Computed values

1. MoP (P-6m2): AM05 DOS near EF (about ±0.2 eV) 0.378 states/eV per atom, avg. Fermi velocity vF 6.396 10⁵ m/s
2. WRuIrCo (Pmmm), on the lattice of NbRuIrCo: DFT (PBE) DOS near EF (about ±0.2 eV) 0.544 states/eV per atom, avg. Fermi velocity vF 4.571 10⁵ m/s, largest local spin magnetic moment μ_spin 0.000 Bohr magnetons
3. O6 Pb2 Ru1 Ta1 (P4/mmm), ε_[001] = -1%, uniaxial: DFT-LDA DOS near EF (about ±0.2 eV) 0.376 states/eV per atom, spin polarization near the Fermi level -21.44 %, largest local spin magnetic moment μ_spin 0.549 Bohr magnetons
4. Ge1 Mn3 (Pm-3m): DFT (r2SCAN) DOS near EF (about ±0.2 eV) 0.830 states/eV per atom, avg. Fermi velocity vF 1.791 10⁵ m/s, spin polarization near the Fermi level -57.17 %, largest local spin magnetic moment μ_spin 2.424 Bohr magnetons; vs expt.: ordered moment 0.87 μB (powder, for Mn, saturation magnetisation per Mn)
5. L12 LaPd3, (001)-plane biaxial strain: -1%: LDA (VWN) (remark: doubtful) DOS near EF (about ±0.2 eV) 0.237 states/eV per atom
6. Mn1 Re1 S4 (P2/m): LAK DOS near EF (about ±0.2 eV) 0.266 states/eV per atom, spin polarization near the Fermi level -26.68 %, largest local spin magnetic moment μ_spin 1.307 Bohr magnetons
7. WVTe4, sheet, on the lattice of WMoTe4: DFT-LDA DOS near EF (about ±0.2 eV) 0.687 states/eV per atom
8. Ge1 Si3 Ti2 V2 (Pmmm): r²SCAN+rVV10 DOS near EF (about ±0.2 eV) 0.583 states/eV per atom
9. Cu3 Rh1 (Cmmm): DFT (r2SCAN) DOS near EF (about ±0.2 eV) 0.685 states/eV per atom, avg. Fermi velocity vF 4.090 10⁵ m/s
10. C1 W1 (Fm-3m), (110) in-plane biaxial strain of -1.5%, no out-of-plane cell relaxation: DFT (PBEsol) DOS near EF (about ±0.2 eV) 0.501 states/eV per atom, strain energy 13.17 meV/atom, average of the two in-plane principal stresses (tension taken as positive) -14.51 GPa
11. Ge2 Si1 Sn1 (R3m): PW91 DOS near EF (about ±0.2 eV) 0.036 states/eV per atom
12. S1 Se3 Sn2 (P3m1): DFT-LDA DOS near EF (about ±0.2 eV) 0.424 states/eV per atom
13. ScN (Fm-3m), on the lattice of TiN: DFT (PBE) DOS near EF (about ±0.2 eV) 0.040 states/eV per atom
14. Ag3 In1 Se2 (Pmmm), in the InNa3Se2 lattice: DFT (r2SCAN) (remark: doubtful: the k-mesh, or the interpolation on it, may be too coarse) DOS near EF (about ±0.2 eV) 0.259 states/eV per atom
15. NbMo (Pm-3m): rSCAN DOS near EF (about ±0.2 eV) 0.568 states/eV per atom, avg. Fermi velocity vF 8.612 10⁵ m/s
16. CrSnF6 (R-3), on the lattice of CuSnF6: DFT-LDA DOS near EF (about ±0.2 eV) 0.485 states/eV per atom, spin polarization near the Fermi level 11.13 %, largest local spin magnetic moment μ_spin 2.808 Bohr magnetons
17. MoRe6Co (P-6m2), +3% biaxial strain in the (11-20) plane, other dimensions held: WC (remark: doubtful: the average over energy may be far from the value at the Fermi level itself, and can even change the other way) DOS near EF (about ±0.2 eV) 0.923 states/eV per atom
18. Ag2 Pb1 S4 Zn1 (I-42m): PBE+D3(BJ) (remark: doubtful) DOS near EF (about ±0.2 eV) 0.217 states/eV per atom
19. orthorhombic PtGe, ε_[010] = +1%, uniaxial: r²SCAN+rVV10 DOS near EF (about ±0.2 eV) 0.252 states/eV per atom
20. Hf1 O6 Pb2 Ru1 (Fm-3m): DFT (PBEsol) DOS near EF (about ±0.2 eV) 0.303 states/eV per atom, spin polarization near the Fermi level -76.31 %, largest local spin magnetic moment μ_spin 1.357 Bohr magnetons
21. As1 Br1 Mo1 (P-6m2): LAK DOS near EF (about ±0.2 eV) 0.807 states/eV per atom
22. Pd2GeSi (Pmn21), +1.5% biaxial strain in the (001) plane: DFT (PBEsol) DOS near EF (about ±0.2 eV) 0.237 states/eV per atom, strain energy 4.171 meV/atom, average of the two in-plane principal stresses (tension taken as positive) 2.909 GPa
23. Pt3NiSi4 (Pm): DFT (r2SCAN) DOS near EF (about ±0.2 eV) 0.268 states/eV per atom
24. Ge1 Si1 (I-4m2): DFT (PBE) DOS near EF (about ±0.2 eV) 0.372 states/eV per atom, avg. Fermi velocity vF 12.94 10⁵ m/s